r2SCAN+rVV10 predicts that ZnSc2Se4 (space group Fd-3m) has a calculated band gap Eg of 0.5 eV. Measurements on it find a band gap of 1.35 eV (powder, diffuse reflectance). r2SCAN+rVV10 gives Cu8P7 (space group P-3m1) (no spin) a calculated band gap Eg of 0.0 eV. r2SCAN+U predicts that tetragonal AlV2O4 (space group No. 91) has a calculated band gap Eg of 1.1 eV. HSE06 gives triclinic K8SrCaW4ReO20(AsO4) (space group No. 1) (spin-unpolarized) a calculated band gap Eg of 4.0 eV. HSE06 gives tetragonal Pr3Ru2O8 (space group No. 123) (remark: 4f levels left out) a calculated band gap Eg of 1.0 eV. r²SCAN gives tetragonal Cu2FeAlSe4 (space group No. 121) a calculated band gap Eg of 0.4 eV. HSE06 predicts that tetragonal Li14Rh3Be2H11 (space group No. 107) has a calculated band gap Eg of 0.0 eV. r²SCAN gives FeSbTe (space group P21/c) a calculated band gap Eg of 0.7 eV. r2SCAN+rVV10 gives triclinic Sc2Si5Sb3 (space group No. 2) a calculated band gap Eg of 0.0 eV. HSE06 gives triclinic Zn7Be4Si5B2O24 (space group No. 1) a calculated band gap Eg of 5.4 eV. r²SCAN gives trigonal Cr2Ge (space group No. 164) a calculated band gap Eg of 0.2 eV. r²SCAN gives cubic Rb6MgSi8 (space group No. 205) a calculated band gap Eg of 2.2 eV. HSE06 predicts that triclinic Ag4RuO5 (space group No. 2) has a calculated band gap Eg of 1.3 eV. r2SCAN+rVV10 predicts that trigonal PdCu2Sb2 (space group No. 164) has a calculated band gap Eg of 0.0 eV. HSE06 gives HoOCl (space group R-3m) (remark: 4f levels left out) a calculated band gap Eg of 5.9 eV. r²SCAN gives cubic CdPo (cadmium polonide) (space group No. 216) a calculated band gap Eg of 0.0 eV. r²SCAN predicts that monoclinic V3SnSb2 (space group No. 11) has a calculated band gap Eg of 0.0 eV. r2SCAN+rVV10 gives orthorhombic HfGeAs2 (space group No. 36) a calculated band gap Eg of 0.0 eV. r2SCAN+rVV10 predicts that Cr3N2 (space group I4/mmm) has a calculated band gap Eg of 0.0 eV. r²SCAN predicts that monoclinic SrGeO2 (space group No. 11) has a calculated band gap Eg of 1.2 eV. HSE06 predicts that monoclinic NaAlTe2 (space group No. 5) has a calculated band gap Eg of 2.7 eV. HSE06 predicts that tetragonal ordered Ba0.5Ca0.5Cl2F8 (space group No. 82) has a calculated band gap Eg of 5.2 eV. r2SCAN+rVV10 gives monoclinic GeS3 (space group No. 12) a calculated band gap Eg of 2.6 eV. Measurements on GeS3 (amorphous) find an optical gap of 2.73 eV. r2SCAN+rVV10 gives orthorhombic MgCoSb2 (space group No. 62) a calculated band gap Eg of 0.0 eV.